First-principles data

Crystal; Symmetry; Case; Functional; Remark; top zone-centre optical mode [1/cm]; measured
C4Si2TaTi5; P3m1; -; DFT (PBEsol); without LO-TO splitting; 684; -
Al3PAs2; Cmc21; -; DFT (r2SCAN); without LO-TO splitting; 424; -
As2B3InP2; Cm; -; DFT (r2SCAN); without LO-TO splitting; 739; -
HgZn8; I4/mmm; -; GAM; without LO-TO splitting; 169; -
ordered Cd0.8Hg0.2S; I-4m2; -; DFT (r2SCAN); without LO-TO splitting; 289; -
F6NiPt; R-3; -0.75% (10-10) biaxial strain; DFT (PBEsol); without LO-TO splitting; 560; -
CaO2; Immm; -; DFT (PBEsol); without LO-TO splitting; 906; -
Ca2GaPd3; R-3m; -; SevenNet-0 (machine-learned potential); without LO-TO splitting; 218; -
HMgRaSb; P3m1; -; hybrid DFT (HSE06); without LO-TO splitting; 1037; -
Cl6Fr2InTl; Fm-3m; -; PET-MAD-S 1.6+D3(BJ) (machine-learned potential); without LO-TO splitting; 271; -
AlH5Rb2; P4/mmm; at the lattice parameters of Cs2AlH5; DFT (LDA); without LO-TO splitting; 1435; -
CuGdO2; P63/mmc; -3% equibiaxial strain in (0001), other strain components zero; hybrid DFT (HSE06); without LO-TO splitting; 764; -
As4In2MgSn; I-42m; P = 1 GPa; DFT (PBEsol); without LO-TO splitting; 296; -
Ti3Au; P4/mmm; +2% biaxial strain in the (001) plane, other dimensions held; hybrid DFT (HSE06); without LO-TO splitting; 247; -
PtSiTi; F-43m; +0.5% (001) biaxial strain; DFT (r2SCAN); without LO-TO splitting; 299; -
CdSe2Te2Zn3; Pm; -3.6% equibiaxial strain in (010), other strain components zero; PET-MAD-S 1.6 (machine-learned potential); without LO-TO splitting; 237; -
Ni2HfAs2; P-3m1; -; PET-OMat-S (machine-learned potential); without LO-TO splitting; 284; -
Sb3Se2; R-3m; -2.4% biaxial strain in the (0001) plane; DFT (r2SCAN); without LO-TO splitting; 198; -
BaPd2; P6/mmm; -; PET-OMat-S (machine-learned potential); without LO-TO splitting; 194; -
NbTe2; P63/mmc; -; optB88-vdW; without LO-TO splitting; 246; NbTe2 (monoclinic distorted 1T, C2/m): highest zone-centre phonon = 254.1 cm⁻¹ (Raman spectroscopy)
CoNiPt2Si2; R3m; -0.75% (0001) biaxial strain; DFT (r2SCAN); without LO-TO splitting; 402; -
V2Co; I4/mcm; -; HSE03; without LO-TO splitting; 361; -
Ba3Cu2O5S2Sc2; I4/mmm; -0.75% [001] uniaxial strain; DFT (r2SCAN); without LO-TO splitting; 721; -
CaO; -; -; PET-OMat-S+D3(BJ) (machine-learned potential); without LO-TO splitting; 275; highest zone-centre phonon = 311 cm⁻¹
AgAuIn2O4; P-6m2; P = 4 GPa; PET-OMat-S (machine-learned potential); without LO-TO splitting; 639; -
ordered Cd0.25Hg0.75S; R3m; P = 0.5 GPa; Stillinger-Weber (force field); without LO-TO splitting; 370; -
CdCu3O6Zn2; P3m1; -; DFT (r2SCAN); without LO-TO splitting; 582; -
CrLi8; I4/mmm; -; DFT (PBEsol); without LO-TO splitting; 335; -
CdZnSn2Sb4; I-4; -; DFT (PBEsol); without LO-TO splitting; 189; -
BaIn2Mg2Sc; P-3m1; -; hybrid DFT (HSE06); without LO-TO splitting; 260; -
LiPSr; P4/nmm; -; DFT (LDA); without LO-TO splitting; 423; -
AlBCd4Ir4; C2/m; at the lattice parameters of Ir4In4AlB; DFT (r2SCAN); without LO-TO splitting; 639; -